Computed values

According to r2SCAN+U, barium copper oxide (BaCu3O4) in Cmmm has a volume of 15.0 Å³ per atom. Experimentally, BaCu3O4 (Cmmm) has a volume of 14.80 Å³/atom (diffraction). According to DFT (r2SCAN), samarium bismuth telluride (Sm2BiTe) in R-3m has a volume of 32.0 Å³ per atom. According to r2SCAN+rVV10, PtGeIrAsS2 in Pca21 has a volume of 16.6 Å³ per atom. At the DFT (r2SCAN) level, neodymium chromium beryllium boride (NdCrBeB3) in Cmmm shows a volume of 11.4 Å³ per atom. At the DFT (r2SCAN) level, tetragonal perovskite SrTcO3 shows a volume of 12.4 Å³ per atom. According to DFT (r2SCAN), Ag2MgGeTe4 in I-4 has a volume of 31.9 Å³ per atom. At the hybrid DFT (HSE06) level, TlPbZrTaO6 in Pmn21 shows a volume of 13.9 Å³ per atom. According to r2SCAN+U, Ca2CuNi2V3O12 in Iba2 has a volume of 11.8 Å³ per atom.